Hf6In5Sb (Cmmm) by HSE06 → density of states within about 0.4 eV of the Fermi level 0.465 states/eV per atom
MgO8P2Sn (C2/m) by HSE06 → computed band gap 4.92 eV
Ag2GaS4Sr (I-42m) by r2SCAN → computed band gap 0.00 eV
Au3Pd4Sn (I4/mmm) by PBEsol → volume 16.1 Å³/atom
Al2Fe5 (R-3m), (0001)-oriented surface, 11.6 Å slab by HSEsol (remark: doubtful: it includes the strain energy of another functional's geometry) → surface energy 2.45 J/m2
Al5InP6 (C222), neutral interstitial P, 24-atom simulation cell by SCAN → computed widest gap near the Fermi level 0.341 eV, computed gap between filled and empty levels 0.000 eV
InNi9Sb2 (P4/mmm), In-site Ga, sublattice concentration 1/4 by r²SCAN+SOC → density of states within about 0.4 eV of the Fermi level 0.651 states/eV per atom
Mg2Pd5Y (I4/mmm), Mg-site Zn, sublattice concentration 1/8 by r2SCAN → density of states within about 0.4 eV of the Fermi level 0.313 states/eV per atom
Ba6Ga5O (R-3c), neutral missing Ga atom (4-fold site), 24-atom simulation cell by r2SCAN (remark: doubtful: the average over energy may be far from the value at the Fermi level itself, and can even change the other way) → density of states within about 0.4 eV of the Fermi level 0.560 states/eV per atom
MoN6Ti5 (I4/mmm) by vdW-DF-C09 (remark: doubtful: it includes the strain energy of another functional's geometry) → energy of mixing from MoN and TiN in the Pm-3m structure -12.21 meV/atom
CuPt2Ti (I4/mmm), (100)-oriented surface, 7.8 Å slab by EAM (force field) → surface energy 2.14 J/m2
Nb2SSe3 (P-6m2), neutral missing Se atom (site 3 of 3), 36-atom simulation cell by r²SCAN+D3(BJ) → mean outward shift of the defect site's first shell of neighbours 0.254 Å, largest shift of a host atom 0.597 Å
GaPd4Y5 (P4/mmm) by PBEsol → elastic constant C33 122.9 GPa, elastic constant C44 35.11 GPa, Poisson's ratio (Hill average) 0.334, longitudinal speed of sound in a polycrystal 4.328 km/s, transverse speed of sound in a polycrystal 2.161 km/s, elastic Debye temperature 261.6 K
Mg2SeTe (Cm), Mg-site Cu (site 4 of 4), sublattice concentration 1/16 by r2SCAN → substitution energy 3.23 eV
CsTbS2 (R-3m), (11-20) surface, 4.1 Å film by HSE06 → computed band gap 3.75 eV
1T-titanium ditelluride (P-3m1), 2D sheet, number of layers: 1 by PBEsol → work function 4.92 eV [measured: TiTe2 (1T-CdI2 type, P-3m1): work function = 5.5 eV ((001) face, very-low-energy electron diffraction)]